{"formula": "OsS2Br12", "sg": "C2/m", "case": "on the lattice of OsSe2Br12", "xc": "HSE", "calculated electronic band gap [eV]": 1.28}
{"formula": "CsAuHgSe2 (cesium gold mercury selenide)", "sg": "Cmme", "case": "on the lattice of CsAuHgS2", "xc": "GW (G0W0@HSE06)", "calculated electronic band gap [eV]": 2.42}
{"formula": "NaSrHfBiO6", "sg": "F-43m", "xc": "r²SCAN", "remark": "doubtful", "calculated electronic band gap [eV]": 2.21}
{"formula": "Sr4Cu6AlGa", "sg": "Fmm2", "case": "on the lattice of Sr4Au6AlGa", "xc": "HSE", "calculated electronic band gap [eV]": 0.00}
{"formula": "Rb5CuAs2", "sg": "R-3m", "case": "on the lattice of Cs5CuAs2", "xc": "GAM", "calculated electronic band gap [eV]": 0.00}
{"formula": "Zn2STe", "sg": "R3m", "xc": "rev-vdW-DF2", "remark": "doubtful: the gap is so narrow that the bands may be crossed or inverted", "calculated electronic band gap [eV]": 0.09, "measured": "ZnS0.5Te0.5 (alloy): band gap 2.36 eV"}
{"formula": "HgInSb (mercury indium antimonide)", "sg": "C2/m", "xc": "WC", "calculated electronic band gap [eV]": 0.00}
{"formula": "N", "sg": "P63/mmc", "case": "-1% biaxial strain in the (0001) plane", "xc": "TASK", "calculated electronic band gap [eV]": 8.35, "measured": "N2 (Pa-3): optical gap 8.5 eV (film, 6 K, VUV absorption)"}
{"formula": "C12H10N2Te2", "sg": "P1", "case": "at 3 GPa", "xc": "HSE06+D3(BJ)", "calculated electronic band gap [eV]": 2.20}
{"formula": "La3O (lanthanum oxide)", "sg": "P6322", "case": "on the lattice of Y3O", "xc": "HSE", "calculated electronic band gap [eV]": 0.00}
{"formula": "Ga2Al5P4As3", "sg": "R3m", "case": "+0.5% biaxial strain in the (10-10) plane", "xc": "GGA-PBEsol", "calculated electronic band gap [eV]": 1.04}
{"formula": "I2Br", "sg": "C2", "case": "+0.5% uniaxial strain along [100]", "xc": "DD-r2SCANH", "remark": "doubtful: differences from other cells or methods may come from unequal k-meshes, smearings or other settings", "calculated electronic band gap [eV]": 2.17}